* ilmenite-type LiNbO3 [R-3]: DFT (PBEsol) lattice parameter a 5.193 Å, lattice constant c 14.16 Å, density 4.456 g/cm3, average nearest-neighbour interatomic distance 1.936 Å, Nb–neighbour distance averaged over the 6 closest atoms 2.002 Å [observed: a = 5.212, c = 14.356 Å (powder, Powder X-ray Rietveld refinement); LiNbO3 (R3c): density 4.644 g/cm³ (single crystal, congruent composition)]
* monoclinic GaAl2B5N8 [Pm, no. 6]: DFT (PBEsol) ΔEf -0.92 eV per atom
* La2Ni2Pd2Zn3Ge3 [P-3m1]: PET-OMat-S (machine-learned potential) ΔEf -0.52 eV per atom
* CdAl2Se4 [C2]: r2SCAN meta-GGA (remark: doubtful) orientationally averaged effective hole mass (harmonic average) 0.610 mₑ
* C54 TiSi2 [Fddd], neutral B interstitial, 36-atom cell, Si-rich: MACE-MPA-0 (machine-learned potential) ΔEf 0.65 eV
* BeCd3Zn2S6 [P3m1], neutral S vacancy (site 5 of 6), 36-atom cell: r2SCAN meta-GGA calculated largest energy gap near the Fermi level 1.772 eV, calculated highest occupied to lowest unoccupied eigenvalue gap 1.772 eV
* Zn [Fm-3m], (001) surface, 3.8 Å film: DFT (PBEsol) average nearest-neighbour interatomic distance 2.703 Å, film thickness t from the outermost nuclear positions 1.951 Å, minimum interatomic distance 2.703 Å
* C15 ZrMo2 [Fd-3m, no. 227], neutral Mo-on-Zr antisite defect, 24-atom host supercell, Zr-rich regime: PET-MAD-S 1.6 (machine-learned potential) ΔEf 1.50 eV